r2SCAN+D4 gives Ga₄InAgTe₄Se₄ (space group P4̄2m) a formation energy from the elements of -0.47 eV/atom.
DFT-r2SCAN predicts that VInO₄ (space group I4₁/a) has a mean atomic volume of 10.9 A^3/atom. When VInO4 (Cmcm) is measured, the volume is 13.53 Å³/atom (diffraction).
DFT-r2SCAN gives ScTiP2 (space group R-3m) (at 10 GPa) an a-axis length of 3.534 Å, a unit-cell parameter c of 17.51 Å, a crystal density of 4.072 g cm⁻³, a nearest-neighbor distance averaged over all atoms of 2.486 Å, a d_min(Sc–first shell) of 2.556 Å and a longest Sc–neighbour distance in the first coordination sphere of 2.556 Å.
SevenNet-0 (machine-learned potential) predicts that PtCs₂I₂Br₂ (space group Pmm2) has a bulk modulus B0 of 8 GPa.
WC predicts that AuNiTa₂ (space group P4mm) has a N(E) within ~0.2 eV of EF of 0.668 states/eV per atom and a mean Fermi velocity ⟨vF⟩ of 2.885 10⁵ m/s.
DFT-PBEsol predicts that Mg₅BaP₄ (space group P3̄m1) (remark: without LO-TO splitting) has a highest optical phonon frequency at Γ of 344 cm^-1.
r2SCAN+D3(BJ) gives wurtzite GaP (space group P63mc) a total (electronic + ionic) dielectric constant of 11.0. As measured, GaP (cubic, F-43m) has a static permittivity of 11.1.
rVV10 predicts that Sn2P2Te5 (space group P-3m1) has a formation energy from the elements of 0.00 eV/atom.
DFT-PBEsol gives Zr₄B₂SbS (space group P6̄m2) a bulk modulus B0 of 140 GPa.
DFT-r2SCAN gives β-TeO₃ a mean atomic volume of 11.5 A^3/atom. In the lab, TeO3 (R-3c) shows a volume of 11.27 Å³/atom (diffraction).
DFT-PBEsol predicts that In₂Ga₅P₃Bi₄ (space group R3m) has a N(E) within ~0.4 eV of EF of 0.102 states/eV per atom.
DFT-PBEsol predicts that GaAgAu₂ (space group P4/mmm) (remark: without LO-TO splitting) has a highest optical phonon frequency at Γ of 155 cm^-1.
PET-MAD-S 1.6 (machine-learned potential) predicts that LiTaN2 (space group I-42d) has a polycrystalline shear modulus in the Voigt-Reuss-Hill approximation of 43.09 GPa, a modulus of elasticity (Hill average) of 110.0 GPa, a C11 of 107.5 GPa, a C12 of 53.43 GPa, a C13 of 69.93 GPa and a C33 of 156.7 GPa.
DFT-PBEsol gives Sn₃CuLa (space group I4mm) a formation energy from the elements of -0.40 eV/atom.
DFT-r2SCAN predicts that SrMg2Pb2 (space group I4/mmm) (remark: without LO-TO splitting) has a highest optical phonon frequency at Γ of 283 cm^-1.
DFT-r2SCAN predicts that Cd3Be3Se4Te2 (space group P3m1) has a mean atomic volume of 24.7 A^3/atom.
LAK predicts that HfAl2 (space group P6/mmm) has a N(E) within ~0.4 eV of EF of 0.447 states/eV per atom.
RPA@PBEsol gives ZnCo₃ (space group P6̄m2) (remark: doubtful: it includes the strain energy of another functional's geometry) a formation energy from the elements of 0.00 eV/atom.
r2SCAN+rVV10 predicts that TiNiGe (space group P-62m) has a N(E) within ~0.2 eV of EF of 0.586 states/eV per atom.
PET-OMAD-S (machine-learned potential) predicts that zinc-blende ZnTe (+0.75% shear, axes [110] and [001]) has an orientation-averaged phonon thermal conductivity at 300 K of 26.80 W/(m·K) and a directionally averaged lattice thermal conductivity at 300 K without isotope scattering of 28.11 W/(m·K). Measurements on unstrained ZnTe (F-43m) find a thermal conductivity of 18 W/(m K) (300 K).
DFT-r2SCAN gives HgCd₂Se₃ (space group Cc) ((001) plane strained biaxially by +1.5%, remaining dimensions unchanged) a computed min. direct gap of 0.357 eV.
HSE12s gives ZnAgZr₂ (space group P4/mmm) a computed Eg of 0.00 eV.
DFT-r2SCAN predicts that W₃Ti (space group P4/nmm) has a computed Eg of 0.00 eV.
DFT-PBEsol gives LiAu₃La₄ (space group P4/mmm) (remark: without LO-TO splitting) a highest optical phonon frequency at Γ of 280 cm^-1.